1. monoclinic Sm$_2$O$_3$: revPBE+D3 (remark: 4f levels left out) theoretical least direct gap 4.00 eV [lab value: Sm2O3 (B-form, C2/m): optical gap 5.04 eV (film, 298 K, UV absorption edge)]
2. K$_3$GdF$_6$ [P2$_1$/c]: r2SCANh theoretical least direct gap 7.77 eV
3. MoI$_2$ [Cmce]: r2SCAN0 theoretical least direct gap 3.51 eV
4. Bi$_2$MoO$_6$ [P2$_1$/c]: r2SCANh theoretical least direct gap 3.72 eV
5. Ag$_2$WO$_4$ [Pnn2], with r2SCAN cell and atomic positions: mBJ theoretical least direct gap 2.70 eV [lab value: optical gap 3.22 eV (at an unstated temperature, on a commercial sample)]
6. LiGaSe$_2$ [Pna2$_1$], with r2SCAN cell and atomic positions: PBE0 theoretical least direct gap 3.86 eV [lab value: band gap 3.3 eV (powder, diffuse reflectance)]
7. cyanospinel K$_2$Cd(CN)$_4$: DFT (LDA) theoretical least direct gap 5.93 eV
8. CsIO3 [R3m]: HSE06, corrected for spin-orbit coupling theoretical least direct gap 4.37 eV [lab value: band gap 4.2 eV (powder)]
9. Rb$_2$AgVS$_4$ [Fddd]: DFT (LDA) theoretical least direct gap 1.44 eV
10. TlTaS$_3$ [Pnma], with r2SCAN cell and atomic positions: DD-RSH-CAM with spin-orbit coupling theoretical least direct gap 1.18 eV [lab value: band gap 0.78 eV (chain structure of edge-sharing double octahedra, powder, optical measurement)]
11. rock-salt LiCl [Fm-3m]: r2SCANh theoretical least direct gap 8.01 eV [lab value: band gap 9.4 eV]
12. Na$_2$O$_2$ [P-62m]: PBE0 theoretical least direct gap 5.21 eV